{"formula": "Sr2MgP2", "sg": "Cmc21", "xc": "LAK", "volume [Å³/atom]": 27.2}
{"formula": "NpZrC2", "sg": "P4/nmm", "xc": "DFT-r2SCAN", "volume [Å³/atom]": 14.5}
{"formula": "LaRh5Si3", "sg": "Cmcm", "xc": "DFT-r2SCAN", "volume [Å³/atom]": 16.4}
{"formula": "KBaPO4", "sg": "Pnma", "experimental value": "volume 15.55 Å³/atom (diffraction)", "xc": "DFT-r2SCAN", "volume [Å³/atom]": 15.6}
{"formula": "NaTlSe2", "sg": "R-3m", "xc": "r²SCAN+rVV10", "volume [Å³/atom]": 24.9}
{"formula": "Na2MnFeO4", "sg": "P2/c", "xc": "DFT-r2SCAN", "volume [Å³/atom]": 10.5}
{"formula": "Cs2GeSi", "sg": "P-42m", "xc": "DFT-r2SCAN", "volume [Å³/atom]": 52.1}
{"formula": "K2CoI3F", "sg": "Cm", "xc": "r²SCAN+U", "volume [Å³/atom]": 41.0}
{"formula": "Sr2FePtO6", "sg": "R-3", "xc": "DFT-r2SCAN", "volume [Å³/atom]": 12.1}
{"formula": "Mg2Cd2O3(OH)2", "sg": "P-3m1", "xc": "r²SCAN+rVV10", "volume [Å³/atom]": 9.9}
{"formula": "KNiGe", "sg": "P4/nmm", "xc": "r²SCAN+rVV10", "volume [Å³/atom]": 28.1}
{"formula": "CsLuCdTe3", "sg": "Cmcm", "experimental value": "volume 36.40 Å³/atom (293 K, diffraction)", "xc": "DFT-HSE06", "volume [Å³/atom]": 38.0}